According to r²SCAN, a neutral niobium-site vacancy in rhombohedral Hf3TiNbN5 (R3m, #160) (40-atom host supercell, chemical potentials taken from the elemental phases) (remark: doubtful) has an energy of formation of 0.77 eV.

At the MVS level, a 2D sheet of β-As2Te3 (2-layer) shows a hole conductivity effective mass (directional harmonic mean) of 1.598 m_e.

At the LDA level, the (110) surface plane of tetragonal Rh4PtGa5 (P4/mmm, #123) (8.3 Å thick film) shows a DOS near E_F (about ±0.2 eV) of 0.472 states/eV per atom.

At the HSE level, the (010) surface plane of orthorhombic Tl3Cd2I7 (Pbam, #55) (14.7 Å thick film) shows an IP of 6.23 eV.

At the PBEsol+SOC level, a neutral aluminum-site vacancy in orthorhombic MnAlSi (Pnma, #62) (24-atom supercell) (remark: doubtful: the moment doesn't fit the electron count, so bands are partly filled on this k-mesh) shows a total spin moment m_s of the cell of 2.873 Bohr magnetons, a maximum local spin moment of 0.831 Bohr magnetons and a maximum absolute site-resolved orbital moment m_orb of 0.024 Bohr magnetons.

At the r²SCAN level, orthorhombic CaAs2 (Pnma, #62) shows a volume per atom of 23.1 Å^3/atom.

At the GGA-PBEsol level, an indium-on-aluminum substitution in G-phase MnAl12 (1 in every 24 substituted) shows a DOS near E_F (about ±0.4 eV) of 0.318 states/eV per atom.

At the r²SCAN level, trigonal ScPbIO6 (P312, #149) shows a hole conductivity effective mass (directional harmonic mean) of 0.684 m_e.

At the HSE level, the (10-10) surface plane of hexagonal SrNiO3 (P63mc, #186) (13.9 Å thick film) shows an IP of 5.45 eV.

At the HSE level, a palladium-on-platinum substitution (site 2 of 4) in orthorhombic Ca2HfPt7P3 (F222, #22) (1 in every 14 substituted) shows a ΔE_sub of 0.24 eV.

At the LDA level, a (010) film of Ni5Si (about 11 Å thick) shows a net magnetization of 0.01 μB per atom.

According to r²SCAN, orthorhombic ordered In0.375Ga0.625As (Fmm2, #42) has a lattice constant a of 8.243 Å, a b-axis length of 8.246 Å and a lattice parameter c of 23.36 Å.

According to r²SCAN, S substituting for Br in K2OsBr6 (Fm-3m) (16.7% S) has an average nearest-neighbor distance at the doped site of 2.117 Å and a relative change in volume per atom of -3.896 %.

At the SCAN0 level, tetragonal Cu2CdSnTe4 (I-42m, #121) shows a calculated energy of the lowest unoccupied state relative to the highest occupied state of 1.299 eV.

At the r²SCAN level, tetragonal Sc4FeIn3 (P4/mmm, #123) (remark: doubtful) shows a net magnetization of 0.06 μB per atom.

Experimentally, Rh2NiGe (Fm-3m) has a saturation moment per atom of 0.1425 μB (4.2 K, magnetization). According to HISS, Rh2NiGe (Fm-3m) (remark: doubtful: the cells may be in different spin or electronic states, so their differences needn't come from the stated change) has a net magnetization of 0.39 μB per atom.

According to r²SCAN, Hf4NbMoC5N (P1) has a mean bond length at the C site for 6-fold coordination of 2.273 Å.

According to HSE, the (010) surface plane of monoclinic Cs2AuCdO (P21/m, #11) (9.7 Å thick film) (remark: doubtful: it includes the strain energy of another functional's geometry) has a surface energy σ of 0.17 J m⁻².

According to HISS, a slab cut parallel to the (010) plane of Fe2P2O7 (thickness of about 12 Å, with substitution of the outermost Fe by Co) has a calculated band-gap energy of 3.91 eV.

At the rVV10 level, trigonal Nb3TeI7 (P3m1, #156) shows a volume per atom of 32.8 Å^3/atom.

At the N12 level, the (101) surface plane of tetragonal SrMgZn (P4/nmm, #129) (7.9 Å thick film) shows a vacuum work function of 3.09 eV.

At the SG4 level, the (001) surface plane of orthorhombic Pd8AuSn2 (Immm, #71) (6.0 Å thick film) shows a DOS near E_F (about ±0.2 eV) of 0.944 states/eV per atom.

At the GGA-PBEsol level, a cobalt-on-gallium substitution (site 2 of 3) in trigonal ordered In1.5Ga1.5N2As (P3m1, #156) (1 in every 9 substituted) shows a DOS near E_F (about ±0.4 eV) of 0.214 states/eV per atom, a DOS spin polarization near E_F of -29.10 %, a total spin moment m_s of the cell of 2.886 Bohr magnetons and a maximum local spin moment of 2.230 Bohr magnetons.

According to r²SCAN, Sr2Cu4AlGe3 (C222) has a DOS near E_F (about ±0.4 eV) of 0.398 states/eV per atom.